Computed values

Ta2MgN4 (space group Cmcm), (130) facet by r2SCAN -> surface energy 1.5 J/m2
BiTlTe2 (space group R-3m) by r2SCAN+rVV10 -> density 8.00 g/cm³, energy above competing phases -36 meV/atom, cohesive energy 2.82 eV/atom; vs experimental value: density 8.15 g/cm³ (X-ray density)
CrNa4O4 (space group P-1) by r2SCAN (remark: the magnetic order is undecided) -> net magnetic moment 0.0 μB/atom
Zr5N6 (space group C2/m), (131) surface by r2SCAN -> surface energy 1.3 J/m2
ZnCdSi2As4 (space group I-4) by r2SCAN+rVV10 -> shear modulus 41 GPa, Young's modulus 103 GPa
GaPt4BaGe (space group Cmmm), (021) facet by r2SCAN+rVV10 -> surface energy 1.2 J/m2
SnMgAsP (space group Cc) by r2SCAN+rVV10 -> density 3.97 g/cm³, cohesive energy 3.37 eV/atom
MoW7Zr24N48 (space group Cm) by HSE06 -> calculated band gap 2.6 eV
Mg16Ti7SiO32 (space group C2) by r2SCANh -> formation energy -3.2 eV/atom
Ga2Ca3N4 (space group C2/c), species: N2 by r2SCAN -> energy to give off N2 2.19 eV per molecule, mass that the first step gives off as N2 4.4 %
Zn3Mo3N (space group Fd-3m), interstitial Al by r2SCAN -> change of the cell's net moment with one Al atom added 0.00 μB
CaAu11Al (space group C2/m) by r2SCAN -> net magnetic moment 0.0 μB/atom
Al2MgS4 (space group P-3m1) by HSE06 -> calculated least direct gap 3.18 eV; vs experimental value: Al2MgS4 (Pnma): band gap 4.33 eV (single crystal, 13 K, optical absorption)
YNi6Ge4 (space group R-3m) by r2SCAN -> mean energy of a set of vacancies 0.20 eV
MgTi4N2 (space group Cmcm), (130) surface by r2SCAN -> adsorption energy of Cl by r2SCAN -2.816 eV
Pt2Y3Ge3 (space group Cmcm) by r2SCAN -> volume 20 Å³/atom
BaSBr (space group Immm) by PBEsol ΔSCF, scaled to measurement -> estimated energy of Ce³⁺'s lowest 4f-5d absorption 2.97 eV
wurtzite-derived BeSiN2 by DD-r2SCANH -> calculated band gap 7.5 eV
Hg24Cd7MnSe32 (space group Cm) by r2SCAN+rVV10 -> density 7.39 g/cm³, energy above competing phases 27 meV/atom, cohesive energy 2.18 eV/atom, states at Fermi level 0.00 per eV per atom
Rh5Sc2Sb (space group Pbam) by r2SCAN -> density 9.70 g/cm³, energy above competing phases -108 meV/atom, cohesive energy 5.59 eV/atom, states at Fermi level 0.53 per eV per atom
MgV4O8 (space group P-1) by r2SCAN+U -> bulk modulus 103 GPa
ordered MgSe0.2S0.8 (space group I4/mmm) by r2SCAN -> shear modulus 55 GPa, Young's modulus 132 GPa
Zn3LaSi (space group I4mm) by r2SCAN -> density 6.44 g/cm³, energy above competing phases -4 meV/atom, cohesive energy 3.11 eV/atom, states at Fermi level 0.27 per eV per atom
ScMnRh2 (space group P4/mmm) by r2SCAN (remark: 50% if the elements aren't told apart) -> share of the equilibrium shape on its main form of face 30 %